DFT results

[HSE03] ZrPtNi4 (F-43m, no. 216): calculated band gap = 0.0 eV
[QSGW] SrSnN2O8 (C2/m): calculated band gap = 6.6 eV
[B1WC] Ga3NP2 (Imm2, no. 44): calculated band gap = 1.2 eV
[DD-r2SCANH] strontium hafnium oxide (C2/m, no. 12): calculated band gap = 6.6 eV [lab value: SrHfO3 (cubic perovskite, Pm-3m): band gap 6.1 eV]
[HSE06] TiAg (P-6m2, no. 187), superlattice, 3/3 stacking: calculated band gap = 0.0 eV
[HISS+SOC] Cd5ZnTe2S2Se2 (Cm, no. 8): calculated band gap = 1.5 eV
[RS-DDH] Cs2HgIBr3 (Immm, no. 71): calculated band gap = 2.1 eV
[DD-RSH-CAM] AuAlS2 (C2/c, no. 15): calculated band gap = 2.0 eV
[DD-RSH-CAM] CH5NO2 (Pc), at 4 GPa: calculated band gap = 9.0 eV
[r²SCAN] Pb3ZnS3Te (Pm): calculated band gap = 1.4 eV
[HSE06] potassium bromide (Cmcm, no. 63): calculated band gap = 5.3 eV [lab value: KBr (Fm-3m): band gap 7.6 eV]
[HSE06] antiperovskite Sr3NSb: calculated band gap = 0.9 eV [lab value: optical gap 1.15 eV (at an unstated temperature, by diffuse reflectance, on a powder)]